PBEsol run on indium gallium nitride (InGaN2) (space group No. 156) finished: mean atomic volume = 13.4 Å3/atom
LDA run on CdPbSSe (space group No. 160) finished: mean atomic volume = 23.4 Å3/atom
PET-MAD-S 1.6 (machine-learned potential) run on W-Mo compound W3Mo4 (space group No. 12) finished: mean atomic volume = 15.9 Å3/atom
MACE-MPA-0 (machine-learned potential) run on SnTiSrBaO6 (space group No. 47) finished: mean atomic volume = 13.4 Å3/atom
rigid-ion Morse (force field) run on Ti2SnGeO8 (space group Immm) finished: mean atomic volume = 10.6 Å3/atom
PBE run on In2O3 (space group Pbcn) finished: mean atomic volume = 12.9 Å3/atom; vs expt.: In2O3 (R-3c): volume 12.61 Å³/atom (diffraction)
PBEsol run on In4SbAs2P (space group No. 111) finished: mean atomic volume = 29.0 Å3/atom
PET-MAD-S 1.6 (machine-learned potential) run on CsTlTiF6 (space group P3m1) finished: mean atomic volume = 17.2 Å3/atom
MACE-MPA-0 (machine-learned potential) run on Al2Cd2InScO8 (space group No. 6) finished: mean atomic volume = 12.4 Å3/atom
MACE-MPA-0 (machine-learned potential) run on Ba2SnRuO6 (space group P4/mmm) finished: mean atomic volume = 14.1 Å3/atom
SevenNet-l3i5 (machine-learned potential) run on cesium potassium bromide (CsK3Br4) (space group No. 229) finished: mean atomic volume = 36.0 Å3/atom
MACE-MPA-0 (machine-learned potential) run on scandium gallium aluminum oxide (ScGa2AlO6) (space group No. 146) finished: mean atomic volume = 10.1 Å3/atom
PBEsol run on lithium copper aluminum arsenide (Li2CuAlAs2) (space group No. 160) finished: mean atomic volume = 16.7 Å3/atom
SevenNet-0 (machine-learned potential) run on hexagonal WSi2 finished: mean atomic volume = 13.7 Å3/atom; vs expt.: WSi2 (I4/mmm): volume 13.48 Å³/atom (diffraction)
SevenNet-l3i5 (machine-learned potential) run on Na4SiGeS6 (space group Cm) finished: mean atomic volume = 25.2 Å3/atom
PET-OMAD-S (machine-learned potential) run on Al3SbAs2 (space group No. 156) finished: mean atomic volume = 24.9 Å3/atom